Computed values

With r2SCAN0+SOC, we obtain for ZrAuAsO₅ (C2/c) a V/N of 14.6 A^3/atom. Calculations on ordered Ge₀.₃₇₅Si₀.₆₂₅ (I4̄2m) with SevenNet-0 (machine-learned potential) yield a V/N of 21.5 A^3/atom. With SevenNet-0 (machine-learned potential), we obtain for wurtzite GaP (P63mc) (at 2 GPa) a V/N of 20.3 A^3/atom. In experiments on GaP (F-43m) at ambient pressure, the volume is 20.24 Å³/atom (diffraction). With SCAN+rVV10, we obtain for ordered In₀.₆Al₀.₄As (R3m) a V/N of 25.8 A^3/atom. Calculations on TeSeO₆ (R3̄) (ε_[0001] = +1.2%, uniaxial) with rev-vdW-DF2 yield a V/N of 11.2 A^3/atom. Calculations on GeSi₂ (P3̄m1) with GFN1-xTB (tight binding) yield a V/N of 22.8 A^3/atom. Calculations on TlAgSe₂ (R3̄m) (+2.4% (112̄0) biaxial strain) with PET-MAD-S 1.6 (machine-learned potential) yield a V/N of 23.9 A^3/atom. In experiments on unstrained TlAgSe2 (P-31m), the volume is 28.01 Å³/atom (diffraction). Calculations on L12 Ir₃Hf with r2SCAN yield a V/N of 15.3 A^3/atom. Experimentally, it has a volume of 15.13 Å³/atom (diffraction).